DFT results

* CsNaS (P42/mmc): PET-OMAD-S (machine-learned potential) average volume per atom 35.4 Å³ per atom; vs experiment: CsNaS (P4/nmm): volume 30.43 Å³/atom (diffraction)
* RbSr₂TaO₅ (No. 71): r2SCAN (remark: doubtful) direction-averaged hole mass m_h (harmonic mean) 2.778 m_e
* scandium dioxide (ScO₂) (No. 2), [001] axis strained uniaxially by +3%: HSE03 calculated band-gap energy 0.00 eV
* LiCdPO4 (I-4): r2SCAN direction-averaged hole mass m_h (harmonic mean) 3.721 m_e
* ordered MgZnSn₀.₅Si₀.₅O₄ (No. 12): r2SCAN average electron effective mass 0.31 m_e
* Si₇C (No. 38), -1% biaxial strain parallel to (010): GFN1-xTB (tight binding) calculated band-gap energy 0.00 eV
* K₂SrI₄ (No. 12): r2SCAN average K-site bond length (4 nearest neighbors) 3.524 angstrom
* CuRh2Zn (I-4m2), on the lattice of IrRh2Zn: r2SCAN bulk resistivity × MFP, basal plane 14.67 10⁻¹⁶ Ω m², ρ_0 × λ (∥ c) 18.60 10⁻¹⁶ Ω m²
* TiNbAl₄ (No. 216): PBEsol intrinsic resistivity at 300 K 25.5 μΩ·cm
* ordered ZnS₀.₅Se₀.₂₅Te₀.₂₅ (No. 121): vdW-DF-C09 heat of formation -0.63 eV atom⁻¹
* Sr₃ZnAl₃Si₂ (No. 189): r2SCAN average volume per atom 23.2 Å³ per atom
* Ga₂AlB₂N₅ (No. 160): PET-OMAD-S (machine-learned potential) C44 104.6 GPa, ν_H 0.296, calculated Vickers hardness (empirical relation) 16.48 GPa, v_L (polycrystal) 8.881 km/s, transverse acoustic velocity v_T in polycrystalline form 4.780 km/s, elastic Debye temperature θ_D 764.6 K